AgHf₂In in P4/mmm | HSE06 | computed electronic band gap 0.00 eV
CdCN2 in R-3m, -1% biaxial strain in the (0001) plane | evGW0@r²SCAN | computed Eg^dir 4.152 eV
AuCoLi₂O₄ in Pm | LDA | highest spin magnetic moment among all atomic sites 1.452 μ_B
MoO3 in P63 | HLE16 | computed electronic band gap 2.22 eV; vs measured: MoO3 (orthorhombic alpha-MoO3, Pnma): band gap = 3.2 eV
AuBO₂ in Fmmm | N12 | computed Eg^dir 1.411 eV
AlNPSb in P222₁, cell parameters taken from GaAlNP | HSE06 | computed electronic band gap 0.00 eV
AlIr₂Zn in P4/mmm | r²SCAN+SOC | E_f -0.65 eV/atom
Cd5ZnS4Se2 in P3m1 | r2SCAN | lowest zone-center optical phonon frequency (negative if imaginary) 23.64 cm-1 | κl,avg (300 K) 4.471 W/mK | in-plane (⊥ c) lattice thermal conductivity at room temperature 4.869 W/mK | Tr(κL)/3 at room temperature with zero isotopic mass variance 4.568 W/mK